r2SCAN+SOC predicts that a neutral Ga-on-Te antisite (next to 4 Ga and 2 In) in InGaTe2 in P4/mmm (32-atom cell) has a density of states N(E) averaged over approximately EF ± 0.4 eV of 0.353 states/eV per atom.
PBE gives ordered RuP0.5Sb0.5 in No. 31 a cell parameter a of 3.141 angstrom, a unit-cell parameter b of 6.465 angstrom and a length of lattice vector c of 6.269 angstrom.
r2SCAN predicts that Ti on the As site (Ti_As) in PbAs2O6 in No. 162 (on 1 of 6 sublattice sites) has a cell parameter a of 4.963 angstrom, a length of lattice vector c of 5.295 angstrom, an avg. dopant–NN distance (6 neighbors) of 1.962 angstrom and a per-atom volume change ΔV/V0 of -1.457 %.
PBEsol predicts that spinel MgY2Se4 has a ΔEf of -1.70 eV/atom.
r2SCAN gives the (100) surface of KLaTiO4 in P4/nmm (9.5 Å film) a theoretical band gap of 2.96 eV. Experiment gives bulk KLaTiO4 (P4/nmm) a band gap of 4.09 eV (powder).
HSE06@PBE gives a 2D sheet of GeP in No. 12 (1-layer-thick film) a conduction band minimum below the vacuum level of 3.62 eV.
PET-OMAD-S (machine-learned potential) predicts that MgSiN2 in P3m1 has a Hill shear modulus of 85.71 GPa, an E_VRH of 217.6 GPa, a C11 of 296.9 GPa, a C12 of 112.1 GPa, a C13 of 69.21 GPa and a C33 of 320.8 GPa. In the lab, MgSiN2 (Pna21) shows a shear modulus of 113 GPa (powder) and a Young's modulus of 281 GPa (powder).
LDA predicts that a neutral Hg monovacancy (V_Hg) in metacinnabar (HgS) (cell size N_atoms = 32) has a total spin magnetic moment of the cell of 0.002 μB and a highest spin moment of any atom of 0.000 μB.
LDA predicts that a neutral Ti monovacancy (V_Ti) in ordered Ti0.5Zr0.5S2 in No. 156 (cell size N_atoms = 24) (remark: doubtful) has a total spin magnetic moment of the cell of 0.297 μB and a highest spin moment of any atom of 0.035 μB.
PET-OMAD-S (machine-learned potential) predicts that the (0 0 1) surface of orthorhombic PtSi (slab thickness = 11.9 Å) has an E_surf of 1.69 J/m^2.
PBEsol predicts that neutral antisite Mg on the Zn sublattice (Mg_Zn) in ZnMg2O3 in No. 139 (30-atom simulation cell, +0.75% equibiaxial strain parallel to (001)) has an avg. 1NN radial relaxation around the defect (+ outward, − inward) of -0.025 angstrom and a largest displacement of a host atom of 0.025 angstrom.
PBE gives ordered In0.25Ga0.75As in No. 38 a theoretical E_gap (HOMO-LUMO) of 0.018 eV.
rev-vdW-DF2 gives the (1 0 0) surface of ordered Si2.5Ge1.5C in No. 119 (slab thickness = 5.4 Å) an E_vac − EF of 5.17 eV.
LDA gives ordered Al0.75In0.25N in No. 215 (remark: doubtful: it includes the strain energy of another functional's geometry) a mixing enthalpy with respect to F-43m InN and F-43m AlN of 46.47 meV atom⁻¹.
PBE predicts that SnRb2Br2I4 in No. 44 (remark: doubtful) has a harmonic average of the effective mass of holes over crystal directions of 0.880 m₀.
LDA predicts that a neutral Bi-on-Fe antisite in rhombohedral BiFeO3 in R3c (30-atom cell) has a total spin magnetic moment of the cell of 5 μB and a highest spin moment of any atom of 3.910 μB.
PBEsol gives a (0001) thin film of Ti (ca. 14 Å thick, outermost titanium exchanged for silver) an E_vac − EF of 3.92 eV.
LDA gives a 2D sheet of ordered MoS0.5Se1.5 in No. 8 (layer count 3) a theoretical band gap of 0.77 eV.
Stillinger-Weber (force field) predicts that the (0 1 0) surface of Hg2CdTe3 in No. 44 (slab thickness = 13.8 Å) has an E_surf of 0.42 J/m^2.
PBEsol gives a neutral Rh monovacancy (V_Rh) in NiRhAs in No. 129 (cell size N_atoms = 24) an avg. 1NN radial relaxation around the defect (+ outward, − inward) of -0.013 angstrom and a largest displacement of a host atom of 0.143 angstrom.
MACE-MPA-0 (machine-learned potential) gives CuPt-ordered In0.5Ga0.5Sb a ΔEf of -0.13 eV/atom.
HSE06 gives a sheet of Zr2N2ClBr in R3m (3 layers) (remark: doubtful) an IP of 7.24 eV.
MACE-MPA-0+D3(BJ) (machine-learned potential) predicts that a neutral N vacancy (next to 2 La and 4 Sc) in LaSc3N4 in Cmmm (32-atom cell, from the pure elements) has a defect formation enthalpy ΔHf of 2.10 eV.
HSE06 predicts that N on the O site (N_O) (site 3 of 3) in ordered Ge0.25Si0.75O2 in No. 65 (on 1 of 32 sublattice sites) has a theoretical maximum gap around the Fermi energy of 3.150 eV, a theoretical E_gap (HOMO-LUMO) of 2.788 eV, a total spin magnetic moment of the cell of 1 μB and a highest spin moment of any atom of 0.613 μB.
PBE+D3(BJ) gives the (0 1 0) surface of AlGa2P3 in No. 44 (slab thickness = 11.7 Å) a theoretical minimum direct band gap of 1.774 eV.
WC predicts that a (110) thin film of PtVSi (≈8-Å-thick layer with the outermost Si substituted by Pb, indices in the ordered crystal's lattice basis) (remark: doubtful: the gap is so narrow that the bands may be crossed or inverted) has a theoretical minimum direct band gap of 0.071 eV.
PBEsol predicts that Al on the Mn site (Al_Mn) in L12 MnNi3 in No. 221 (on 1 of 8 sublattice sites) has an energy of substitution of -1.48 eV.
r2SCAN predicts that the (10-10) surface of ordered Hg0.5Zn0.5S in No. 186 (slab thickness = 6.8 Å) has a conduction band minimum below the vacuum level of 4.45 eV.
PBE gives a 2D sheet of YCl in No. 166 (1-layer-thick film) an E_vac − EF of 4.76 eV.
r2SCAN+D3(BJ) predicts that the (001) surface of alpha-cristobalite-like CO2 in P41212 (8.5 Å film) has a conduction band minimum below the vacuum level of 3.10 eV.
LDA predicts that AlInPSb in No. 6 has a cell parameter a of 7.304 angstrom, a unit-cell parameter b of 4.213 angstrom, a length of lattice vector c of 7.306 angstrom and a conventional-cell β of 109.6 deg.
PBE gives a neutral Sc vacancy (site 1 of 3) in YSc3In2N6 in Pmm2 (24-atom cell) an avg. 1NN radial relaxation around the defect (+ outward, − inward) of 0.206 angstrom and a largest displacement of a host atom of 0.255 angstrom.